Computed values

r²SCAN run on Ca2NaIO6 [P2_1/c] finished: E_f = -2.0 eV atom⁻¹
r²SCAN run on Rb2Be2Si2O7 [Pnn2] finished: E_f = -2.8 eV atom⁻¹
r²SCAN run on Ag2SrS2 [P-3m1] finished: E_f = -1.1 eV atom⁻¹
r²SCAN run on Rb2Cu(H2P2O7)2·2H2O [P-1] finished: E_f = -1.8 eV atom⁻¹
r²SCAN+rVV10 run on TaClF8 [Pcca] finished: E_f = -2.4 eV atom⁻¹
r²SCAN run on SnMgAg2S4 [P-42m] finished: E_f = -0.7 eV atom⁻¹
r²SCAN+rVV10 run on gadolinium oxybromide [P4/nmm] finished: E_f = -3.2 eV atom⁻¹
r²SCAN+rVV10 run on ordered InSe0.25S0.75 [Pmn2_1] finished: E_f = -0.6 eV atom⁻¹
r²SCAN+U run on LiNiPO4 [Cmcm] finished: E_f = -2.3 eV atom⁻¹
r²SCAN run on InSr2F7 [P2_1/c] finished: E_f = -3.7 eV atom⁻¹
r²SCAN run on rhombohedral lanthanum oxyfluoride [R-3m] finished: E_f = -4.2 eV atom⁻¹ [experiment: formation enthalpy -1211 kJ/mol (powder, 298 K, oxide melt drop solution calorimetry)]
r²SCAN+rVV10 run on ordered MgTe0.5Se0.5 [P3m1] finished: E_f = -1.2 eV atom⁻¹
r²SCAN run on PuOCl [P4/nmm] finished: E_f = -3.1 eV atom⁻¹ [experiment: formation enthalpy -219.7 kcal/mol (298 K)]
r²SCAN+rVV10 run on SiAsS [P-1] finished: E_f = -0.4 eV atom⁻¹
r²SCAN run on ordered CaSe0.25S0.75 [P4/mmm] finished: E_f = -2.4 eV atom⁻¹
r²SCAN run on GaSc2N [R-3m] finished: E_f = -1.3 eV atom⁻¹
r²SCAN run on cerium oxytelluride [I4/mmm] finished: E_f = -3.2 eV atom⁻¹
r²SCAN+U run on MnZnLa2O6 [C2/m] finished: E_f = -2.9 eV atom⁻¹
r²SCAN+rVV10 run on SbS2 [C2/m] finished: E_f = -0.3 eV atom⁻¹
r²SCAN+rVV10 run on SnZnCu2Te2Se2 [Fmm2] finished: E_f = -0.3 eV atom⁻¹
r²SCAN run on RuZrTe [F-43m] finished: E_f = -0.8 eV atom⁻¹
r²SCAN run on scandium oxyfluoride [P2_1/c] finished: E_f = -4.0 eV atom⁻¹
r²SCAN run on Ta3NaN5 [Cmcm] finished: E_f = -1.2 eV atom⁻¹
r²SCAN run on ordered Sc1.5In0.5N [P6_3/mmc] finished: E_f = -1.6 eV atom⁻¹